At the PBEsol+D3(BJ) level, MgSnO2 (space group P4mm) shows a calculated smallest direct gap of 1.766 eV. At the r²SCAN+SOC level, CrMoN₂ (space group P-3m1, trigonal) (biaxial ε∥ = +1.5%, (0001) plane) (remark: doubtful) shows a calculated band gap of 0.00 eV. According to PBE+D3, beta-NaFeO2-type zinc germanium dinitride has a calculated smallest direct gap of 1.783 eV. As measured, ZnGeN2 (Pna21) has a band gap of 3.2 eV. According to MACE-MPA-0 (machine-learned potential), ordered Hf₀.₇₅Ti₀.₂₅Ge (space group Cmmm, orthorhombic) (remark: without LO-TO splitting) has a highest Γ-point phonon frequency of 217 cm-1. According to DFT (PBE), tetragonal Ru₂Ge₃ (biaxial ε∥ = +0.75%, (001) plane) has a calculated smallest direct gap of 0.273 eV. Experimentally, unstrained Ru2Ge3 (tetragonal high-temperature phase, P-4c2) has a band gap of 0.34 eV (high-temperature phase, gap derived from resistivity, resistivity vs temperature). At the DFT (LDA) level, In2Ga3Al3N8 (space group Pm) (Pm order with 67% unlike pairs) shows a calculated band gap of 1.13 eV. At the PBE+D3(BJ) level, selenium disulphide (SeS₂) (space group C2, monoclinic) (ε_biax = +2% in the (010) plane, all other strains zero) shows a strain-induced change in total energy of 4.575 meV per atom and a mean in-plane stress (negative in compression) of 1.488 GPa. At the DFT (PBE) level, AlCu (space group P-1) (+1% uniaxial strain along [001]) shows an electronic DOS in a window of about ±0.2 eV centered on the Fermi energy of 0.225 states/eV per atom, a strain-induced change in total energy of 0.787 meV per atom and a uniaxial tensile stress (negative in compression) of 1.740 GPa. At the DFT (LDA) level, Cr₂As (space group P4/nmm, tetragonal) (biaxial ε∥ = +1%, (001) plane) shows a volume per atom of 12.5 Å^3/atom. In experiments on unstrained Cr2As (P4/nmm), the volume is 13.64 Å³/atom (diffraction). At the DFT (PBEsol) level, SrAl2TiO6 (space group R32) shows a harmonic average of the effective mass of holes over crystal directions of 1.325 m₀. According to DFT (LDA), a two-dimensional structure of stannous selenide (SnSe) (remark: without LO-TO splitting) has a highest Γ-point phonon frequency of 199 cm-1. At the DFT (PBEsol) level, LiAgClBr (space group P4/mmm) (+1.2% biaxial strain in the (100) plane) shows a strain-induced change in total energy of 1.002 meV per atom and a mean in-plane stress (negative in compression) of 0.706 GPa. At the PET-MAD-S 1.6+D3(BJ) (machine-learned potential) level, ordered CdSe₀.₅Te₀.₅ (space group R3m, rhombohedral) shows a volume per atom of 31.4 Å^3/atom. According to DFT (PBEsol), TiTa₂Nb₃N₆ (space group Cm, monoclinic) ([001]–[010] shear strain: +6.75%) has a mean NN distance of 2.118 Å, a shortest bond length from Ta to its first coordination sphere of 2.079 Å and a distance from Ta to its farthest first-shell neighbor of 2.255 Å. According to PET-OMat-S (machine-learned potential), MnZnS₂ (space group Cm, monoclinic) (biaxial ε∥ = +1.5%, (001) plane) has a volume per atom of 21.6 Å^3/atom. At the EAM (force field) level, Fe₂CoPtNi₈ (space group Amm2, orthorhombic) shows a wavenumber of the lowest-lying optical phonon at the Brillouin zone centre (negative if imaginary) of 67.67 cm-1.